Calculated properties

* iron rhodium antimonide (Fe₃Rh₄Sb₅) (P-43m, No. 215): DFT (r2SCAN) average volume per atom 19.4 Å^3/atom
* barium strontium manganese oxide (BaSr₂Mn₃O₉) (P4/mmm, No. 123): r²SCAN+U average volume per atom 11.3 Å^3/atom
* Ba₃Sn₂O₅(OH)₄ (C2/m, No. 12): r²SCAN+rVV10 average volume per atom 11.9 Å^3/atom
* YInS2 (R-3m): HSEsol average volume per atom 24.8 Å^3/atom
* GdReO₄I₂ (I-4m2, No. 119): r²SCAN+rVV10 average volume per atom 24.6 Å^3/atom
* Gd₃O₂Cl₅ (P2₁/m, No. 11): r²SCAN+rVV10 average volume per atom 19.6 Å^3/atom
* intermetallic Cs₂SrCaBi₂ (P-4m2, No. 115): r²SCAN+rVV10 average volume per atom 46.8 Å^3/atom
* Ra(IO3)2 (C2/c): DFT (PBE) average volume per atom 20.9 Å^3/atom
* cerium yttrium scandium oxide (CeYSc₂O₆) (Pmn2₁, No. 31): r²SCAN+U average volume per atom 12.7 Å^3/atom
* lithium manganese silicide (LiMnSi) (P4/nmm, No. 129): DFT (r2SCAN) average volume per atom 15.5 Å^3/atom
* Lu7Pt4Ge6 (Fmmm): DFT (r2SCAN) average volume per atom 20.1 Å^3/atom
* titanium molybdenum rhenium boride (TiMoReB₆) (R3m, No. 160), without spin polarization: DFT (r2SCAN) average volume per atom 8.8 Å^3/atom
* Cs₃Ag₃C₁₆Cl₆ (Pc, No. 7), without spin polarization: r²SCAN+rVV10 average volume per atom 18.0 Å^3/atom
* cesium lithium fluoride (CsLi₄F₅) (I4₁/amd, No. 141): r²SCAN+rVV10 average volume per atom 11.3 Å^3/atom
* NaCuS (P4/nmm), no spin: DFT (r2SCAN) average volume per atom 16.6 Å^3/atom
* thallium mercury fluoride (Tl₂HgF₄) (P4/mmm, No. 123): DFT (r2SCAN) average volume per atom 18.0 Å^3/atom
* calcium platinum iodide (Ca₃PtI₄) (P-3m1, No. 164): rev-vdW-DF2 average volume per atom 35.3 Å^3/atom
* intermetallic Mg₂Zr (I4/mmm, No. 139): DFT (r2SCAN) average volume per atom 22.3 Å^3/atom
* potassium iridium hydride (K₂IrH₆) (Fm-3m, No. 225): DFT (r2SCAN) average volume per atom 15.2 Å^3/atom
* Th3P4-type Pa₃As₄: DFT (r2SCAN) average volume per atom 22.7 Å^3/atom
* titanium aluminum tin hydride (Ti₆AlSnH₂) (Fm-3m, No. 225): DFT (r2SCAN) average volume per atom 13.9 Å^3/atom
* NaCu₂GeO₄ (I-42m, No. 121): DFT (r2SCAN) average volume per atom 11.2 Å^3/atom
* radium titanium oxide (RaTiO₃) (R3m, No. 160): r²SCANh average volume per atom 13.8 Å^3/atom
* K₃(B₁₂H₁₂)I (R-3m, No. 166): DFT (r2SCAN) average volume per atom 12.0 Å^3/atom [experiment: volume = 12.19 Å³/atom (diffraction)]